## ordered Hf<sub>0.5</sub>Ti<sub>0.5</sub>O<sub>2</sub> (space group Pmn2<sub>1</sub>, orthorhombic)
DFT-PBEsol results
remark: doubtful: it includes the strain energy of another functional's geometry
formation energy: -3.28 eV per atom
lab value: HfTiO4 (orthorhombic alpha-PbO2 type, disordered, Pbcn): formation enthalpy -2034 kJ/mol (powder, 298 K, oxide-melt solution calorimetry with tabulated oxide enthalpies)